DFT results

1. chalcopyrite CuAlSe2 (I-42d), +1.5% uniaxial strain along [110]: LC-ωPBE theoretical energy band gap 7.14 eV; vs expt.: unstrained CuAlSe2 (I-42d): band gap = 2.61 eV (diffuse reflectance)
2. CaLaNiCu (Amm2), -4.5% uniaxial strain along [001]: GGA-PBEsol DOS within ~0.2 eV of EF 0.737 states/eV per atom, Fermi-surface average of vF 3.517 10⁵ m/s, strain energy per atom 6.403 meV/atom, uniaxial stress (tension positive) -2.061 GPa